First-principles data

BeNa2B2O5 [C2/c], metal: Na | DFT (r2SCAN) | reduction potential vs. Na 0.27 V | Q_red (first step, Na uptake) 196 mAh/g | oxidative stability limit versus sodium 3.16 V | gravimetric capacity from sodium released in the initial oxidation step 196 mAh/g
Pt2CoSe4 [C2/m] | DFT (r2SCAN) | ΔEf -0.2 eV per atom
Zn4Ni5Co4La [I4/mcm] | DFT (r2SCAN) (remark: the magnetic order is undecided) | net magnetic moment μ 0.5 μB/atom
CaHg2 [P6/mmm] | DFT (r2SCAN) | crystallographic density Dx 9.69 g/cc | formation energy ΔEcp relative to the most competing phases -36 meV atom⁻¹ | E_coh 1.53 eV per atom | DOS(EF) 0.43 per eV per atom
Fe2CaSiO6 [C2] | r²SCAN+U | crystallographic density Dx 3.97 g/cc
αII-vanadyl phosphate | r²SCAN+rVV10 | shear modulus 49 GPa | Young modulus 111 GPa
NdBO3 [R-3c] | DFT (r2SCAN) | mean atomic volume 13 A^3/atom; vs experimental value: NdBO3 (P-1): volume = 12.10 Å³/atom (293 K, diffraction)
SnPdF8 [Imm2] | r²SCAN+rVV10 | ΔEf -2.0 eV per atom